When CaCoRuGe2 in I-4m2 is calculated with LDA, the density of states N(E) averaged over approximately EF ± 0.2 eV is 0.569 states/eV per atom.
We ran HSE06 on Cu3InS6 in Cmmm and found that its density of states N(E) averaged over approximately EF ± 0.2 eV is 0.422 states/eV per atom.
When ZrAuAl in Imma (at the lattice parameters of ZrCuAl) is calculated with AM05, the density of states N(E) averaged over approximately EF ± 0.2 eV is 0.920 states/eV per atom.
We ran PBEsol on Lu5BiSe4 in Immm (on the lattice of Sc5BiSe4) and found that its density of states N(E) averaged over approximately EF ± 0.2 eV is 0.383 states/eV per atom, its Hill shear modulus is 43.95 GPa, its VRH-averaged elastic modulus E is 117.5 GPa, its νH is 0.337, its longitudinal sound velocity vl (polycrystalline) is 4.016 km/s and its aggregate shear-wave velocity VS is 1.990 km/s.
We ran r²SCAN on BaCdIn in C2/m and found that its density of states N(E) averaged over approximately EF ± 0.2 eV is 0.639 states/eV per atom.
We ran r²SCAN+rVV10 on Fe3Al4 in I4/mmm and found that its density of states N(E) averaged over approximately EF ± 0.2 eV is 0.592 states/eV per atom, its spin polarization near the Fermi level is -39.76 % and its highest spin moment of any atom is 2.451 μ_B.
We ran OFR2 on Sc3TaCo4 in P4/mmm (biaxially strained by -1% in the (001) plane) and found that its density of states N(E) averaged over approximately EF ± 0.2 eV is 0.800 states/eV per atom.
We ran vdW-DF-C09 on YZnPTe in R-3m and found that its density of states N(E) averaged over approximately EF ± 0.2 eV is 0.070 states/eV per atom.
We ran PBEsol on Y2Zr2Rh3 in R-3m (biaxially strained by +0.5% in the (0001) plane) and found that its density of states N(E) averaged over approximately EF ± 0.2 eV is 0.679 states/eV per atom, its strain energy Es is 0.341 meV/atom and its mean in-plane stress (negative in compression) is 0.647 GPa.
We ran r²SCAN+rVV10 on HfSi2C3 in P3m1 and found that its density of states N(E) averaged over approximately EF ± 0.2 eV is 0.382 states/eV per atom.
We ran PBEsol+SOC on MnFe2Ni in P4/mmm (remark: doubtful) and found that its density of states N(E) averaged over approximately EF ± 0.2 eV is 1.086 states/eV per atom, its highest spin moment of any atom is 1.810 μ_B and its largest orbital moment magnitude on any atom is 0.044 μ_B.
We ran LAK on Y2ZrN3 in P-3m1 and found that its density of states N(E) averaged over approximately EF ± 0.2 eV is 0.181 states/eV per atom.
When CsMnO2 in Fd-3m is calculated with HLE17, the density of states N(E) averaged over approximately EF ± 0.2 eV is 0.300 states/eV per atom, the spin polarization near the Fermi level is 100 % and the highest spin moment of any atom is 3.863 μ_B.
We ran HSE06 on FeRh4ZnCd2 in P4/mmm (remark: not the ground state) and found that its density of states N(E) averaged over approximately EF ± 0.2 eV is 0.344 states/eV per atom, its spin polarization near the Fermi level is -44.05 % and its highest spin moment of any atom is 3.742 μ_B.
We ran PBEsol on Pt3Cu4 in R3m (at the lattice parameters of Ni3Cu4) and found that its density of states N(E) averaged over approximately EF ± 0.2 eV is 0.357 states/eV per atom.
When Sr2W2N5 in C2/m is calculated with MS-PBEl, the density of states N(E) averaged over approximately EF ± 0.2 eV is 0.147 states/eV per atom.
We ran rVV10 on In4SeS2 in R-3m (at the lattice parameters of Bi4SeS2) and found that its density of states N(E) averaged over approximately EF ± 0.2 eV is 0.450 states/eV per atom.
When MgV3N in Pm-3m is calculated with MS0, the density of states N(E) averaged over approximately EF ± 0.2 eV is 0.784 states/eV per atom, the spin polarization near the Fermi level is 10.60 % and the highest spin moment of any atom is 0.918 μ_B.
When AsSb2S4 in R-3m is calculated with TM, the density of states N(E) averaged over approximately EF ± 0.2 eV is 0.348 states/eV per atom.
When BaNiSn3 in I4mm is calculated with r²SCAN, the density of states N(E) averaged over approximately EF ± 0.2 eV is 0.364 states/eV per atom.
We ran r²SCAN on TaCo2Al in Fm-3m and found that its density of states N(E) averaged over approximately EF ± 0.2 eV is 0.202 states/eV per atom, its ⟨vF⟩ is 4.858 10⁵ m/s, its spin polarization near the Fermi level is 100 % and its highest spin moment of any atom is 1.165 μ_B. When it is measured, the ordered moment is 0.75 μB (for Co).
We ran r²SCAN+rVV10 on NbSi2O6 in P-31m (+1.5% uniaxial strain along [0001], other dimensions held) and found that its density of states N(E) averaged over approximately EF ± 0.2 eV is 0.658 states/eV per atom.
We ran r²SCAN on Mg2Pd2Ga3 in C2/m (on the lattice of Mg2Ni2Ga3) and found that its density of states N(E) averaged over approximately EF ± 0.2 eV is 0.299 states/eV per atom.
We ran HSE06 on MgScIr4 in F-43m and found that its density of states N(E) averaged over approximately EF ± 0.2 eV is 0.635 states/eV per atom.